DFT results

According to r2SCAN meta-GGA, KBH4 [R3m] (no spin) has a V/N of 13.7 Å³ per atom. In experiments on KBH4 (P42/nmc), the volume is 12.01 Å³/atom (diffraction).

At the r2SCAN meta-GGA level, cubic ZrRuRhCu [F-43m, cubic] (wavelength: 633, thickness: 10) shows a minimum ħω_p over polarizations of 4.41 eV, a reflectance (633 nm) of 55 %, a plasmonic figure of merit −ε′/ε″ at 633 nm of 0.15, a lightness L* of 76, a red–green coordinate a* of 3 and a b* value of -4.

At the r²SCAN+rVV10 level, Janus SnSeS [P3m1] (remark: without LO-TO splitting) shows an ω_max(Γ) of 318 1/cm.

At the r²SCAN's bands with HSE06's correction to the gap (with spin-orbit coupling) level, monoclinic CuGeSiP3 [Cc, monoclinic] (temperature: 300, doping: 20) shows a calculated E_g with SOC (negative values indicate band overlap) of 0.88 eV.

At the r²SCAN+rVV10 level, tetragonal Cs2SrI2Cl2 [I4/mmm, tetragonal] shows a calculated direct gap E_g^dir of 4.79 eV.

At the r²SCAN+rVV10 level, orthorhombic K2NaScO3 [Cmme, orthorhombic] shows a heat of formation of -2.31 eV per atom.

At the r2SCAN meta-GGA level, PtHf2N2Br4 [C2/m] shows an electronic dielectric constant of 4.86.

According to r²SCAN, for the best-conducting or the mean polarisation, orthorhombic SrSn4 [Cmcm, orthorhombic] has a first plasmon energy E_p (best-conducting or mean polarisation) of 13.34 eV.

According to HSE06 hybrid DFT, tetragonal CsB(OH)4 [P4212, tetragonal] has a calculated direct gap E_g^dir of 6.98 eV.

According to HSE06 hybrid DFT, tetragonal LiVN2 [I-42d, tetragonal] has a magnetic moment per atom of 0.00 μ_B/atom.

At the HSE06 hybrid DFT level, tetragonal LiInSnTe4 [I-4, tetragonal] shows a calculated direct gap E_g^dir of 1.71 eV.

According to strained cells' stresses (r²SCAN), Be2PdS3 [P-4m2] has a longitudinal elastic constant c_l (input to AMSET) of 157 GPa.

According to r2SCAN meta-GGA, Th4Si3Te2 [P-3m1] has a V/N of 27.4 Å³ per atom.

At the r2SCAN meta-GGA level, tetragonal MnRhAl2 [P4/mmm, tetragonal] shows a ρ_calc of 6.56 g/cm³, an energy relative to competing phases of 35 meV per atom, an atomization energy per atom of 4.67 eV per atom and a D(E_F) of 0.32 per eV per atom.

According to r²SCAN+rVV10, monoclinic Be(N3)Br [P2/c, monoclinic] has a ρ_calc of 2.67 g/cm³, an energy relative to competing phases of 293 meV per atom and an atomization energy per atom of 4.23 eV per atom.

At the HSE06 hybrid DFT level, Ba2InSbO6 [Fm-3m] shows a V/N of 14.2 Å³ per atom.

According to HSE06 hybrid DFT, Föppl-structure Li2O2 has a calculated direct gap E_g^dir of 4.68 eV, a ρ_calc of 2.38 g/cm³ and an energy relative to competing phases of -5 meV per atom. In experiments on it, the optical gap is 3.0 eV (powder, 295 K, UV/Vis diffuse reflectance) and the density is 2.3 g/cm³.

At the r²SCAN+rVV10 level, tetragonal scheelite BiVO4 shows a calculated dE_g/d ln V of 3.72 eV, a dE_g/dP of -25.7 meV per GPa and a calculated hydrostatic deformation potential of the lowest direct gap (dE_g^dir/dlnV) of 3.16 eV.

According to r²SCAN, from the Fermi surface, 211 MAX phase Ti2AlC has a mean intraband plasma frequency of 3.95 eV.

At the r2SCAN meta-GGA level, zincblende CdS [F-43m, cubic] shows a ρ_calc of 4.73 g/cm³, an energy relative to competing phases of -414 meV per atom and an atomization energy per atom of 2.82 eV per atom. In the lab, it shows a density of 4.82 g/cm³ (cubic). In the lab, CdS (P63mc) shows a cohesive energy of 132 kcal/mol.

According to time-dependent LDA, FeB-type MnB [Pnma] has a TDDFT principal electron energy-loss peak position of 26.0 eV.

At the r²SCAN+rVV10 level, orthorhombic K5NaO2Cl2 [Amm2, orthorhombic] shows a calculated band gap of 1.74 eV.

At the r2SCAN meta-GGA level, LiRuAl2 [Fm-3m] shows a ρ_calc of 5.01 g/cm³, an atomization energy per atom of 4.28 eV per atom and a D(E_F) of 0.366 per eV per atom.

At the r²SCAN, from the optical spectrum level, trigonal K3H2 [P-3m1, trigonal] shows a Drude plasma energy ħω_p of 2.16 eV.